DFT-PBEsol gives Al3Cu [I4/mmm] a density of states at the Fermi level of 0.345 states/eV per atom and an average band velocity magnitude at EF of 12.69 10⁵ m/s.
DFT-PBEsol gives Ag2SnTe3 [Cc, No. 9] a V/N of 32.3 Å3/atom.
Measurements on K3P (P63/mmc) find a = 5.691, c = 10.05 Å (powder, X-ray diffraction). DFT-PBE predicts that K3P [P63/mmc] has a volumetric mass density of 1.711 g/cm^3, an average nearest-neighbor distance ⟨dNN⟩ of 3.317 Å, an a-axis lattice constant of 5.728 Å, a c lattice constant of 10.13 Å and a mean P-site bond distance (CN = 11) of 3.544 Å.
DFT-PBE predicts that Ge2S2Sc2Te3 [Cm, No. 8] has a V/N of 26.5 Å3/atom.
PET-OMat-S+D3(BJ) (machine-learned potential) gives CuScTe2 [P3m1, No. 156] (+1% uniaxial deformation along [11-20]) (remark: without LO-TO splitting) a top zone-centre optical mode of 234 1/cm.
DFT (LDA) gives a sheet of NbZrS2Te2 a DOS within ~0.2 eV of EF of 0.605 states/eV per atom.
DFT-PBEsol predicts that Al3B8Mg [Pmmm, No. 47] (+3.6% biaxial strain parallel to (001), zero out-of-plane strain) has a lowest q = 0 optical phonon frequency ν_opt (minus sign if imaginary) of 180.5 1/cm.
DFT-PBEsol gives ordered In0.2Ga0.8P [R3m, No. 160] (under 0.5 GPa) an orientationally averaged effective hole mass (harmonic average) of 0.252 m₀.
DFT-PBE predicts that CIr4 [Pm-3m, No. 221] has an a-axis lattice constant of 4.068 Å, a volumetric mass density of 19.27 g/cm^3 and an average nearest-neighbor distance ⟨dNN⟩ of 2.202 Å.
Measurements on CuSe (klockmannite, P63/mmc) find a density of 5.99 g/cm³ (natural mineral). DFT-PBE gives CuSe [P63/mmc, No. 194] (NiAs-type starting geometry) a volumetric mass density of 6.840 g/cm^3, an average nearest-neighbor distance ⟨dNN⟩ of 2.603 Å, an a-axis lattice constant of 3.873 Å, a c lattice constant of 5.327 Å and a shortest Cu–X distance (X any atom) of 2.603 Å.
DFT-PBEsol predicts that ordered Ga0.5Al0.5P [Pmn21, No. 31] (biaxially strained by +1.5% in the (001) plane) (remark: doubtful) has an average high-frequency dielectric constant of 9.481 and a direction-averaged n(0) of 3.079.
PET-OMat-S (machine-learned potential) gives InBN2 [P3m1] a lowest q = 0 optical phonon frequency ν_opt (minus sign if imaginary) of 170.2 1/cm.
PBE+D3(BJ) predicts that HgZnSiSe2S2 [P-4] (-3% biaxial strain in the (110) plane) has an effective mass of electrons of 0.18 m₀.
DFT-PBEsol gives Al4NiPt3 [R3, No. 146] (biaxially strained by +2.4% in the (0001) plane) (remark: doubtful) a DOS within ~0.2 eV of EF of 0.205 states/eV per atom.
SevenNet-0 (machine-learned potential) predicts that Mn6N2PdRu [P4/mmm, No. 123] has a V/N of 11.3 Å3/atom.
DFT-r2SCAN predicts that CdMnTe3Zn [Imm2, No. 44] has a magnetization M of 0.83 μ_B/atom.